First-principles data

At the r2SCAN level, Mo3Se4 (space group R-3) shows a volume of 22.2 Å³/atom. In the lab, it shows a volume of 21.06 Å³/atom (diffraction).
According to r2SCAN+rVV10, GaAlN2 (space group I-42d) has a volume of 10.8 Å³/atom.